First-principles data

Gd2Pd6In (space group P-3m1)
functional: HSE06
electronic DOS in a window of about ±0.4 eV centered on the Fermi energy: 0.276 states/eV per atom
spin polarisation near the Fermi level: 4.47 %
largest on-site spin moment: 7.098 μ_B

BeO (space group Pm-3n), neutral Be vacancy, 48-atom cell
functional: PBEsol+D3(BJ)
net spin magnetic moment per cell: 2 μ_B
largest on-site spin moment: 0.350 μ_B

Ca$_{2}$Au$_{3}$Bi (space group P6/mmm)
functional: TM
remark: doubtful
electronic DOS in a window of about ±0.4 eV centered on the Fermi energy: 0.369 states/eV per atom

MgZr6Al (space group P4/mmm), In substituting for Mg, 1 in 4
functional: HSE06
ΔE$_{sub}$: -1.4 eV

Br4Cl2IrK2(001) surface (space group C2/m), slab thickness = 17.5 Å
functional: PBEsol
specific surface energy: 0.1 J m-2

ScGaAlN$_{3}$ (space group Cmc2$_{1}$), neutral $\mathrm{Sc_{Al}}$ defect, 24-atom simulation cell, with respect to the elemental phases
functional: LAK
remark: doubtful: it includes the strain energy of another functional's geometry
defect formation energy: 0.2 eV

TaMn$_{4}$Al$_{3}$ (space group P4/mmm), (110) surface, 4.2 Å thick
functional: r²SCAN+rVV10
specific surface energy: 1.9 J m-2

Sn$_{2}$GeSi$_{11}$ (space group P1), $\mathrm{In_{Sn}}$ defect (next to 2 Si and 2 Sn), 1 of 4 replaced
functional: r2SCAN
electronic DOS in a window of about ±0.4 eV centered on the Fermi energy: 0.050 states/eV per atom

ZrTaSn2Se8 (space group P2/m), neutral Se vacancy (next to 2 Sn and 1 Ta), 36-atom cell, from the pure elements
functional: HSE06+D3(BJ)
remark: doubtful: it includes the strain energy of another functional's geometry
defect formation energy: 1.5 eV

BaLa$_{2}$ZnO$_{5}$ (space group I4/mcm), $\mathrm{Pb_{Ba}}$ defect, 1 of 4 replaced
functional: HSE06
calculated largest energy gap near the Fermi level: 4.831 eV
calculated occupied-unoccupied gap: 4.831 eV
observed: BaLa2ZnO5 (I4/mcm): optical gap 4.7 eV (roughly, from a Tauc plot for an indirect gap, at an unstated temperature, by diffuse reflectance, on a powder)

MgAuO$_{2}$ (space group Cmmm)
functional: revTPSS
electronic DOS in a window of about ±0.4 eV centered on the Fermi energy: 0.241 states/eV per atom

Cd$_{6}$ZnSTe$_{6}$ (space group P1), $\mathrm{Al_{Cd}}$ defect (site 3 of 6), 1 of 12 replaced
functional: HSE06
remark: doubtful: it includes the strain energy of another functional's geometry
ΔE$_{sub}$: 1.2 eV